Simulation summary

PBE+D3(BJ) run on Al4P3As (space group Cm), (010)-oriented surface, 7.8-Å-thick slab finished: electron affinity = 4.37 eV
r2SCAN run on BeF2 (space group P6222), (10-11) surface, 13.3 Å film finished: electron affinity = 2.39 eV
r2SCAN run on GaAlTeO6 (space group P-421m), (100) surface, 9.1 Å film finished: electron affinity = 6.30 eV
HSE06 run on Mg2SnO4 (space group Pbam), (100)-oriented surface, 10.4-Å-thick slab finished: electron affinity = 4.38 eV
LDA+U run on 3R-CuInO2, (11-20)-oriented surface, 5.0-Å-thick slab finished: electron affinity = 4.77 eV
HSE06@PBE run on In4Se3S (space group C2/m), ultrathin sheet, 1L (remark: doubtful) finished: electron affinity = 4.07 eV
PBEsol+D3(BJ) run on Cd2ZnS2Se (space group Imm2), (100)-oriented surface, 6.1-Å-thick slab finished: electron affinity = 4.04 eV
SCAN run on NaSbSeTe (space group R3m), (11-20)-oriented surface, 10.6-Å-thick slab finished: electron affinity = 3.77 eV
HSE06@PBE run on HfZrO4 (space group P-421m), (001)-oriented surface, 12.9-Å-thick slab finished: electron affinity = 1.41 eV
HSE06@PBE run on InGa4P3As2 (space group Cm), (010)-oriented surface, 7.9-Å-thick slab finished: electron affinity = 3.76 eV
RPBE run on ZrSnS4, ultrathin sheet finished: electron affinity = 6.16 eV
HSE06@PBE run on HfSn3O8 (space group Cmmm), (010)-oriented surface, 10.3-Å-thick slab finished: electron affinity = 5.72 eV
PBEsol run on InGaS3 (space group Cm), (010)-oriented surface, 5.7-Å-thick slab finished: electron affinity = 4.71 eV
HSE06 run on zinc-blende CdSe (space group F-43m), (110)-oriented surface, 13.1-Å-thick slab finished: electron affinity = 4.28 eV; vs expt.: CdSe (P63mc): electron affinity 4.95 eV (approximate value)
PBE run on HfSiO4 (space group Cmmm), (010)-oriented surface, 16.4-Å-thick slab finished: electron affinity = 5.63 eV
rSCAN run on α-Ge, (110)-oriented surface, H-terminated 4.0 Å slab finished: electron affinity = 3.01 eV
HSE06@PBE run on BiSbSe3 (space group Pnma), (100)-oriented surface, 17.4-Å-thick slab finished: electron affinity = 4.08 eV
PBE run on rock-salt NaBr, (001)-oriented surface, 15.1-Å-thick slab finished: electron affinity = 2.24 eV; vs expt.: NaBr (Fm-3m): electron affinity 0.4 eV (experimental parameter quoted from the review by Poole et al.)
PBE run on SiO2, thin film exposing the (001) face, thickness ~9 Å, Se replacing the outermost O atoms finished: electron affinity = 4.05 eV
LDA run on WSTe (space group R3m), ultrathin sheet, 1L (remark: doubtful) finished: electron affinity = 3.17 eV
PBE+D3(BJ) run on BiSbTe3 (space group C2/m), sheet, 2 layers finished: electron affinity = 4.36 eV
rev-vdW-DF2 run on W2SSe2Te (space group Cm), ultrathin sheet, 1L (remark: doubtful) finished: electron affinity = 3.51 eV
HSE06@PBE run on GaS, neutral S vacancy in a sheet, 36-atom cell finished: electron affinity = 4.55 eV
r2SCAN run on rhombohedral CrCl3, ultrathin sheet, 1L finished: electron affinity = 4.89 eV
PBE0@PBE run on InGaS2 (space group P-3m1), ultrathin sheet, N = 2 layers finished: electron affinity = 3.73 eV
WC run on InBP2 (space group R3m), (11-20)-oriented surface, 7.4-Å-thick slab finished: electron affinity = 4.39 eV
r2SCAN run on BiSbI6, sheet finished: electron affinity = 3.91 eV
PBEsol+D3 run on LaAuO2 (space group R-3m), (11-20) surface, 7.8 Å film finished: electron affinity = 1.43 eV
PBE run on WSSe (space group Cm), sheet, 1 layer (remark: doubtful) finished: electron affinity = 3.80 eV
r2SCAN run on MoSTe (space group R3m), ultrathin sheet, N = 2 layers (remark: doubtful) finished: electron affinity = 6.01 eV
r2SCAN run on beta-HfNI, ultrathin sheet, N = 3 layers finished: electron affinity = 4.02 eV
PBEsol run on HfO2, thin film exposing the (001) face, thickness ~8 Å, Se replacing the outermost O atoms finished: electron affinity = 4.87 eV